Computed values

B3LYP predicts that selenium dioxide (space group P4_2/mbc) has a unit cell dimension a of 8.837 Å and a unit-cell parameter c of 5.165 Å. Experiment gives SeO2 (P42/mbc) a = 8.35, c = 5.05 Å (tetragonal). OFR2 predicts that cubic zinc sulfide has a speed of sound for longitudinal waves of 5.41 km/s, a speed of sound (shear) of 2.84 km/s and a Debye temp. of 349 K. Experiment gives it a longitudinal speed of sound of 5.51 km/s (β), a transverse speed of sound of 2.56 km/s (sphalerite, mean value for mineral) and a Debye temperature of 315 K (cubic, 300 K). LAK predicts that MnP-type chromium arsenide (remark: in its own antiferromagnetic order) has a net spin moment of 0.0 μ_B/atom. Experiment gives CrAs (zincblende, F-43m) a saturation moment per atom of 1.5 μB (film, 300 K, epitaxial on GaAs(001), field in plane, SQUID magnetometry). PET-OMat (a learned potential that was trained on PBE), at its own relaxed structure and not DFT's predicts that Lu5Si3 (space group P6_3/mcm) has a volume per atom of 23 Å3/atom. Experimentally, it has a volume of 22.35 Å³/atom (diffraction). BLYP predicts that Na2Ti6O13 (space group C2/m) has an E_f of -3.0 eV atom⁻¹. When it is measured, the formation enthalpy is -6320 kJ/mol (powder, 298.15 K, hydrofluoric acid solution calorimetry). HSEsol gives Rb2ZrF6 (space group P-3m1) a computed minimum vertical gap between the valence and conduction bands of 9.28 eV. HSE06+D3 predicts that ilmenite sodium bismuthate (space group R-3) has a volume per atom of 14 Å3/atom. Experiment gives it a volume of 14.30 Å³/atom (diffraction). RPBE gives chalcopyrite cadmium tin arsenide an isotropic modulus of rigidity of 22.1 GPa, an orientation-averaged Young's modulus of 56.4 GPa, an effective isotropic Poisson ratio of 0.277, a c11 of 61.9 GPa, a c12 of 32.0 GPa and a c13 of 32.6 GPa. Measurements on it find a Young's modulus of 75.3 GPa. r²SCAN gives mullite-type Bi2Ga4O9 a computed band gap of 3.4 eV. Experiment gives it a band gap of 2.75 eV (powder). PBE gives M'-yttrium tantalate (space group P2/c) a unit cell dimension a of 5.145 Å, a b-axis lattice constant of 5.536 Å, a unit-cell parameter c of 5.333 Å and a lattice parameter β of 96.45 °. In experiments on it, a = 5.109, c = 5.296 Å (powder, synchrotron X-ray diffraction, on the paper's own axes). LDA predicts that titanite (calcium titanium silicate) (space group C2/c) has an isotropic modulus of rigidity of 69.8 GPa, an orientation-averaged Young's modulus of 179 GPa, an effective isotropic Poisson ratio of 0.284, a c11 of 214 GPa, a c12 of 83.9 GPa and a c13 of 66.0 GPa. r²SCAN predicts that L21 Ni2TaAl has a unit cell dimension a of 5.931 Å. Measurements on it find a = 5.96 Å. rVV10 predicts that CdI2-type manganese(II) iodide has a computed minimum vertical gap between the valence and conduction bands of 1.47 eV. As measured, MnI2 (P-3m1) has a band gap of 4.4 eV (film, 1 layer, scanning tunnelling microscopy and spectroscopy). PET-OMat (a learned potential that was trained on PBE), at its own relaxed structure and not DFT's predicts that cubic lanthanum oxide has an E_f of -3.5 eV atom⁻¹. Experimentally, La2O3 (P-3m1) has a formation enthalpy of -3.7249 eV/atom. PBEsol gives alpha-quartz-type gallium arsenate an isotropic modulus of rigidity of 20.9 GPa, an orientation-averaged Young's modulus of 52.0 GPa, an effective isotropic Poisson ratio of 0.247, a c11 of 49.9 GPa, a c12 of 20.3 GPa and a c13 of 22.0 GPa. In the lab, it shows a C11 of 59.32 GPa (single crystal, Brillouin spectroscopy) and a C12 of 21.1 GPa (single crystal, Brillouin spectroscopy). r²SCAN+D3 gives iron oxychloride (space group Pmmn) a site-resolved spin magnetic moment of Fe of 3.73 μB. r²SCAN gives fergusonite LaNbO4 (space group C2/c) a total (electronic + ionic) dielectric constant of 24. In the lab, LaNbO4 (C2/c) shows a static permittivity of 20 (ceramic, microwave frequency). revTPSS predicts that CsCeCdSe3 (space group Cmcm) has a net spin moment of 0.2 μ_B/atom. B3LYP predicts that double perovskite Ba2MgWO6 (space group Fm-3m) (remark: without LO-TO splitting) has an ω_max(Γ) of 803 1/cm. When Ba2MgWO6 (Fm-3m) is measured, the highest zone-centre phonon is 813 cm⁻¹ (powder, Raman). r²SCANh gives manganese germanium diarsenide (space group I-42d) (remark: in its own antiferromagnetic order) a net spin moment of 0.0 μ_B/atom. MS2 predicts that nickel carbonate (space group R-3c) has a computed minimum vertical gap between the valence and conduction bands of 3.21 eV. rVV10 gives KV2O4(IO3)3 (space group Ima2) a volume per atom of 15 Å3/atom. Measurements on KV2O4(IO3)3 (Ima2) find a volume of 15.30 Å³/atom (293 K, diffraction). rev-vdW-DF2 gives hcp holmium a bulk elastic modulus of 44 GPa. Experiment gives it a bulk modulus of 40.4 GPa (298 K). r²SCAN gives phenakite-type FLiBe a cohesive energy of 4.83 eV atom⁻¹. HSE06 gives sodium trihydrogen selenite (space group P2_1/c) an E_f of -1.0 eV atom⁻¹. Measurements on it find a formation enthalpy of -1316.6 kJ/mol (single crystal, 298.15 K, solution/reaction calorimetry). LAK gives Nb2CAs MAX phase (space group P63/mmc) (remark: the same as without the splitting, since it is a metal in LAK) a highest Γ-point phonon frequency including LO-TO splitting of 582 1/cm. r²SCANh gives Cu2Sb-type dimanganese antimonide a net spin moment of 0.3 μ_B/atom. When it is measured, the saturation moment per atom is 0.627 μB (tetragonal). HSEsol predicts that NaSc(SeO3)2 (space group Pnma) has a computed minimum vertical gap between the valence and conduction bands of 5.42 eV. As measured, it has an optical gap of 5.5 eV (298 K, UV-vis diffuse reflectance). HSEsol gives sodium manganese trifluoride (space group Pnma) an E_f of -2.9 eV atom⁻¹. HSE06 gives RbSb (space group P2_12_12_1) a computed minimum vertical gap between the valence and conduction bands of 1.10 eV. Experimentally, it has a band gap of 0.88 eV. PBE0 predicts that Ba2GaSe4 (space group P2_1/c) has an E_f of -1.7 eV atom⁻¹. AM05 predicts that hcp scandium has a net spin moment of 0.0 μ_B/atom.